DFT results

compound  symmetry  case  method  remark  result  measured
La3NOS2  C2/m  (100) slab, t_film = 7.8 Å  vdW-DF  -  E_vac − E_CBM 2.37 eV  -
ScBiS2  C2/c  -  PET-OMat-S (machine-learned potential)  -  formation enthalpy -1.23 eV/atom  -
ordered Mg0.5Zn0.5GaAlO4  Imm2  neutral gallium-on-aluminum antisite (GaAl), vs. pure elements, 28 atoms/cell  HSE06 hybrid DFT  -  E_f 3.08 eV  -
Zr3Ni4Sb2As2  Fmm2  neutral arsenic-on-antimony antisite (AsSb), vs. pure elements, 33 atoms/cell  HSE06 hybrid DFT  doubtful: it includes the strain energy of another functional's geometry  E_f -0.24 eV  -
Ga5Al2Sb7  I-4m2  -  HSE06 hybrid DFT  -  calculated maximum bandgap in the neighbourhood of the Fermi energy 1.068 eV; calculated gap between the highest occupied and lowest unoccupied levels 1.068 eV  -
ordered Cd0.25Hg0.75S0.25Te0.75  Amm2  indium substituting for cadmium (InCd), 1/4 substitution  SG4  doubtful: it includes the strain energy of another functional's geometry  substitutional energy 0.50 eV  -
zircon scandium orthovanadate  -  -  DFT (PBEsol)  -  mean atomic volume 11.6 Å³/atom  volume = 11.79 Å³/atom (296 K, diffraction)
UFeSi  Pnma  neutral Fe vacancy, 24-atom cell  DFT (PBEsol)  -  near-Fermi-level density of states (DOS, window half-width ≈ 0.4 eV) 1.509 states/eV per atom; spin polarization ratio near the Fermi energy 16.99 %; total spin magnetic moment of the cell 7.053 μ_B; maximum site-projected spin moment 1.153 μ_B  -
delafossite PdCoO2  R-3m  -  PET-OMat-S (machine-learned potential)  -  mean atomic volume 10.5 Å³/atom  -
Fe2Pt3  Fdd2  -  MEAM (force field)  without LO-TO splitting  maximum zone-center phonon frequency (no LO-TO splitting) 268 cm^-1  -
TiSi3O8  P3m1  -  HSE06 hybrid DFT  -  mean atomic volume 18.5 Å³/atom  -
Ta2MoN3  P-6m2  (11-20) surface, 7.3 Å film  DFT (PBEsol)  -  calculated bandgap energy 0.00 eV  -
cadmium(II) iodide  R-3m  free-standing 2D crystal, 2L  HISS  -  E_vac − E_CBM 3.60 eV  -
In6AlP5Sb2  R3m  sulfur substituting for phosphorus (SP) (site 2 of 5), 20% S doping  r2SCAN meta-GGA  -  lattice parameter a 4.318 Å; c 72.16 Å; average distance from the dopant site to its 4 nearest neighbors 2.545 Å; ΔV_atom/V_atom 0.975 %  -
V5W4  I4/mmm  manganese substituting for vanadium (Mn_{V}) (8-fold site), 1/15 substitution  r2SCAN meta-GGA  -  lattice parameter a 9.159 Å; c 3.063 Å; average distance from the dopant site to its 8 nearest neighbors 2.620 Å; ΔV_atom/V_atom -0.810 %  -
NaCrSe2  R3m  -  DFT (PBEsol)  -  K0 53 GPa  -
Bi3TaO7  C222_1  tungsten substituting for tantalum (WTa), 1/4 substitution  DFT (PBEsol)  -  total spin magnetic moment of the cell 1 μ_B  -
B5N3As2  Cm  Al substituting for B (site 3 of 5), 6.67% Al  r2SCAN meta-GGA  -  lattice parameter a 9.694 Å; b 2.920 Å; c 7.260 Å; average distance from the dopant site to its 2 nearest neighbors 1.833 Å; ΔV_atom/V_atom 3.465 %  -
PdCuGa  -  (100) film, about 8 Å thick  r2SCAN meta-GGA  -  near-Fermi-level density of states (DOS, window half-width ≈ 0.2 eV) 0.465 states/eV per atom  -
Sr2WAgO6  C2/m  neutral hydrogen interstitial (H_{i}), 30-atom simulation cell  HSE06 hybrid DFT  doubtful: a missing or small moment may come from starting with too little spin, or none  near-Fermi-level density of states (DOS, window half-width ≈ 0.4 eV) 0.176 states/eV per atom  -
ordered SnMoS2.5Se1.5  Cm  free-standing 2D crystal, 1 ML  r²SCAN+D3(BJ)-ATM  -  formation enthalpy -0.45 eV/atom  -
WRh3  P6_3/mmc  strontium substituting for tungsten (SrW), 1/6 substitution  DFT (PBEsol)  -  near-Fermi-level density of states (DOS, window half-width ≈ 0.4 eV) 0.704 states/eV per atom  -
ordered In0.2Ga0.8P0.2As0.8  Imm2  -  PBEsol+D3  -  mh* (harmonic average over directions) 0.082 m_e  -
Mg3Hf2TiN6  C2/m  neutral magnesium monovacancy (VMg) (site 2 of 2), vs. pure elements, 36 atoms/cell  HSE06 hybrid DFT  doubtful: it includes the strain energy of another functional's geometry  E_f 6.89 eV  -
hexagonal yttrium indate  P6_3cm  phosphorus substituting for oxygen (PO) (site 3 of 4), 1/18 substitution  r²SCAN+rVV10  -  calculated maximum bandgap in the neighbourhood of the Fermi energy 0.569 eV; calculated gap between the highest occupied and lowest unoccupied levels 0.569 eV  undoped YInO3 (P63cm): band gap = 3.8 eV (powder, diffuse reflectance edge)
Ti2Zn5Sn  Pbam  zirconium substituting for titanium (ZrTi), 1/8 substitution  PBEsol+DMFT  -  highest long-lived on-site d-electron moment in the paramagnetic (PM) phase 0.233 μ_B; largest unscreened (instantaneous) d-shell local moment 1.767 μ_B  -
SrAgAl2Si  Imm2  (100) surface, 6.3 Å film  r2SCAN meta-GGA  -  surface energy γ 1.09 J/m²  -
Cu2ZnAlSe4  I-42m  Cd substituting for Al, 1 in 4  DFT-LDA  -  near-Fermi-level density of states (DOS, window half-width ≈ 0.4 eV) 0.511 states/eV per atom  -
PbSnSSe  P2/m  -  HISS+SOC  -  calculated gap between the highest occupied and lowest unoccupied levels 0.131 eV  -
ordered Cd0.75Zn0.25Se0.5Te0.5  Pm  copper substituting for cadmium (CuCd) (site 2 of 3), 1/12 substitution  r²SCAN+SOC  doubtful: it includes the strain energy of another functional's geometry  substitutional energy 1.68 eV  -
Cu5NiSe8  F-43m  -  WC  doubtful: it includes the strain energy of another functional's geometry  formation enthalpy 0.01 eV/atom  -
ScZrCu4Ga2  P-6m2  (11-20) slab, t_film = 6.2 Å  HSE06 hybrid DFT  -  calculated bandgap energy 0.00 eV  -